We ran GGA-PBEsol on CoAgCu$_{2}$ in C2/m, #12 (+1% (001) biaxial strain) and found that its net magnetic moment μ is 0.39 μ_B/atom.

When L12 NbRu$_{3}$ is calculated with GGA-PBEsol, the DOS within ~0.2 eV of E$_{F}$ is 1.102 states/eV per atom, the mean Fermi velocity ⟨v$_{F}$⟩ is 4.840 10⁵ m/s, the Hill shear modulus is 148.0 GPa, the Hill Young's modulus E$_{H}$ is 380.8 GPa, the c$_{11}$ is 435.9 GPa and the c$_{12}$ is 227.7 GPa.

When HfSc$_{3}$N$_{4}$ in Pm-3m, #221 is calculated with GGA-PBE (remark: without LO-TO splitting), the highest optical phonon frequency at Γ is 534 cm⁻¹.

We ran HSE on a two-dimensional (2D) nanosheet of ZrSnS$_{4}$ and found that its calculated min. direct gap is 1.855 eV.

We ran GGA-PBE on Pd$_{2}$Ge in P6$_{3}$/mmc, #194 and found that its mean atomic volume is 15.3 Å3/atom.

Experimentally, Li2O (Fm-3m) has a volume of 8.23 Å³/atom (diffraction). When antifluorite dilithium oxide is calculated with SevenNet-l3i5 (machine-learned potential), the mean atomic volume is 8.4 Å3/atom.

Experimentally, CuBS2 (I-42d) has a band gap of 3.61 eV (powder, UV-Vis diffuse reflectance). We ran GW (G0W0 from PBEsol) on chalcopyrite CuBS$_{2}$ and found that its calculated min. direct gap is 2.410 eV.

When Sc2YAlN4 in C2/m is calculated with PET-OMat-S (machine-learned potential), the Hill shear modulus is 121.1 GPa and the Hill Young's modulus E$_{H}$ is 297.6 GPa.

We ran SCAN on HfTaCSi in R3m, #160 (remark: doubtful: it includes the strain energy of another functional's geometry) and found that its formation energy is -0.54 eV atom⁻¹.

We ran revPBE+D3(BJ) on Hg$_{2}$AsCl in R3m, #160 and found that its mean atomic volume is 30.1 Å3/atom.

We ran GFN1-xTB (tight binding) on InGa$_{5}$Sc$_{2}$N$_{8}$ in P-42m, #111 and found that its bulk modulus K is 97 GPa.

We ran GGA-PBE on BaPbTiSnO$_{6}$ in Ama2, #40 and found that its mass per unit volume is 6.603 g cm⁻³, its ⟨d$_{NN}$⟩ is 2.062 Å, its cell length a is 7.862 Å, its unit-cell parameter b is 7.822 Å and its unit-cell edge length c is 9.930 Å.

When AsGa$_{2}$AlN$_{4}$ in P-4m2, #115 is calculated with PET-OMAD-S (machine-learned potential), the mean atomic volume is 12.1 Å3/atom.

We ran GGA-PBEsol on Fe$_{3}$CoNi$_{2}$ in C2/m, #12 (uniaxially strained by +1% along [001]) and found that its DOS within ~0.2 eV of E$_{F}$ is 0.904 states/eV per atom, its spin polarization ratio near the Fermi energy is -61.76 % and its largest atomic spin magnetic moment is 2.676 Bohr magnetons.

Measurements on unstrained Co3O4 (Fd-3m) find a volume of 9.43 Å³/atom (296 K, diffraction). When cubic cobaltosic oxide (+3% (001) biaxial strain) is calculated with GGA-PBE (remark: doubtful), the mean atomic volume is 9.3 Å3/atom.

When MgZnSSe in P3m1 is calculated with vdW-DF-cx, the frequency of the lowest Γ-point optical mode (negative values denote imaginary frequencies) is 71.87 cm⁻¹.